gallium(III) oxide (space group R-3), at 9 GPa
functional: LDA
volume per atom: 9.6 Å^3/atom
experimental value: Ga2O3 (C2/m) at ambient pressure: volume 10.44 Å³/atom (273 K, diffraction)

hafnium indium carbide MAX phase
functional: HSE06
volume per atom: 17.6 Å^3/atom

Ti4NiAg (space group Cmmm)
functional: r2SCAN+rVV10
volume per atom: 15.7 Å^3/atom

NaAg2ScCl6 (space group R-3)
functional: r2SCAN+D3(BJ)-ATM
volume per atom: 23.5 Å^3/atom

MgBeCd4Se2Te4 (space group C2), +2% uniaxial strain along [010]
functional: PBEsol
volume per atom: 29.6 Å^3/atom

gold monoiodide (space group F-43m)
functional: N12
volume per atom: 33.4 Å^3/atom
experimental value: AuI (P42/ncm): volume 32.48 Å³/atom (diffraction)

Ca2La4Pb2ON (space group I4/mmm)
functional: r2SCAN
volume per atom: 25.6 Å^3/atom

Mo3W2Al (space group P4/mmm)
functional: r2SCAN+SOC
volume per atom: 15.6 Å^3/atom

Ge2N2S (space group I4/mmm)
functional: PBEsol
volume per atom: 15.8 Å^3/atom

Cd4ZnSTe4 (space group R3m)
functional: r2SCAN
volume per atom: 31.8 Å^3/atom

Mo4Al (space group I4/m)
functional: r2SCAN+SOC
volume per atom: 15.4 Å^3/atom

KSrP (space group R-3m)
functional: PBEsol
volume per atom: 33.4 Å^3/atom

lithium auride (space group P4/nmm), 4 + 4 superlattice
functional: AM05
volume per atom: 17.1 Å^3/atom

beta-MgAgSb (space group P4/nmm), +2.25% biaxial strain in the (100) plane
functional: PBEsol
volume per atom: 22.2 Å^3/atom
experimental value: unstrained MgAgSb (I-4c2): volume 22.27 Å³/atom (diffraction)

ordered In0.5Al0.5Sb (space group C222)
functional: PBEsol
volume per atom: 24.9 Å^3/atom

ordered Sn0.3Si0.7 (space group I-4m2), at 1.5 GPa
functional: HISS
volume per atom: 23.2 Å^3/atom